Calculated properties

compound & symmetry & system & measured & theory & remark & result \\
\hline
ordered LiCl0.75Br0.25 & C2/m & -1.2% biaxial strain in the (010) plane & - & DFT (PBEsol) & - & mean atomic volume 16.8 Å^3/atom \\
Cd3ZnS4 & Pm & +0.5% biaxial strain in the (001) plane & - & DFT (PBE) & - & directionally averaged hole effective mass (harmonic mean) 0.341 m₀ \\
Se5S & P1 & +1% uniaxial strain along [001] & - & DFT-LDA & - & mean atomic volume 22.7 Å^3/atom \\
TiWO5 & I4mm & - & - & DFT (PBE) & - & mean atomic volume 17.7 Å^3/atom \\
cristobalite SiO2 & P41212 & - & density = 2.26 g/cm³ (cristobalite, X-ray density, phase in fly ash sintered at 1200 C, X-ray diffraction), a = 4.971, c = 6.928 Å (α-cristobalite) & r2SCAN meta-GGA & - & D_calc 2.308 g/cm^3; average nearest-neighbor distance ⟨d_NN⟩ 1.612 Å; lattice constant a 4.993 Å; unit-cell edge length c 6.937 Å; minimum distance from Si to any other atom 1.612 Å \\
FeSbI & Pmn21 & - & - & GW (G0W0@PBEsol) & - & calculated band gap E_g 0.58 eV \\
CuAl2 & I4/mmm & - & - & AM05 & - & density of states within about 0.2 eV of the Fermi energy 0.350 states/eV per atom; Fermi velocity averaged over the Fermi surface 11.38 10⁵ m/s \\
Mn & I4/mmm & - & Mn (α, I-43m): ordered moment = 0.5 μB (for Mn, neutron diffraction) & r2SCAN meta-GGA & - & density of states within about 0.4 eV of the Fermi energy 1.002 states/eV per atom; largest local spin magnetic moment μ_spin 2.583 Bohr magnetons \\
W3N8 & Cmmm & +1% biaxial strain in the (100) plane, other dimensions held & - & DFT (PBE) & - & average nearest-neighbor distance ⟨d_NN⟩ 1.980 Å; minimum first-shell coordination distance d_min of W 1.971 Å; maximum distance from W to its first-shell neighbors 2.264 Å \\
ordered InTe0.5S0.5 & Amm2 & - & - & DFT-LDA & - & ΔH_f -0.35 eV per atom \\
ordered MgS0.5Se0.5 & P3m1 & - & - & PBE0@PBE & - & calculated band gap E_g 4.52 eV \\
Li2NiW2O8 & P-1 & - & volume = 10.34 Å³/atom (diffraction) & MACE-MPA-0 (machine-learned potential) & - & mean atomic volume 11.0 Å^3/atom \\
ordered Hf0.25Zr0.75Si & Pm & - & - & DFT-LDA & - & average distance from the Zr site to its 7 nearest neighbors 2.749 Å \\
Cs2BiSbTe4 & C2/m & - & - & PBE0 & - & calculated band gap E_g 1.88 eV \\
Ni4AgCuSn2 & R-3m & -0.8% biaxial strain in the (0001) plane & - & DFT (PBE) & - & mean atomic volume 14.0 Å^3/atom \\
BaCaZr2O6 & Fm-3m & - & - & r2SCAN meta-GGA & without LO-TO splitting & highest Γ-point phonon frequency 844 cm-1 \\
ordered Sn0.125Si0.875 & R3m & on the lattice of GeSi7 & - & DFT (PBEsol) & - & density of states within about 0.2 eV of the Fermi energy 0.105 states/eV per atom \\
Zn3InAlO6 & R3m & -3.6% uniaxial strain along [1-100] & - & DFT-LDA & - & calculated band gap E_g 1.26 eV \\
alpha-Li2O & - & - & - & PET-OMAD-S (machine-learned potential) & - & polycrystalline longitudinal elastic wave velocity v_l 9.129 km/s; polycrystalline transverse sound velocity 5.807 km/s; Debye temperature from elastic wave velocities 950.3 K \\
ZrTi3Si2Ge2 & Pm & - & - & MACE-MPA-0 (machine-learned potential) & - & ΔH_f -0.73 eV per atom \\
WGeSi2O8 & C2/m & - & - & PET-MAD-S 1.6 (machine-learned potential) & - & mean atomic volume 9.1 Å^3/atom \\
C15 ScAl2 & Fd-3m & at 6 GPa & - & DFT (PBE) & - & density of states within about 0.2 eV of the Fermi energy 0.591 states/eV per atom \\
Ti2CuAl & P4/mmm & - & - & DFT (PBEsol) & - & density of states within about 0.2 eV of the Fermi energy 0.976 states/eV per atom \\
VMoGeSi3 & Amm2 & at 3 GPa & - & r2SCAN meta-GGA & - & lattice constant a 4.499 Å; lattice constant b 4.505 Å; unit-cell edge length c 7.842 Å; D_calc 6.348 g/cm^3; average nearest-neighbor distance ⟨d_NN⟩ 2.564 Å; minimum first-shell coordination distance d_min of Mo 2.566 Å \\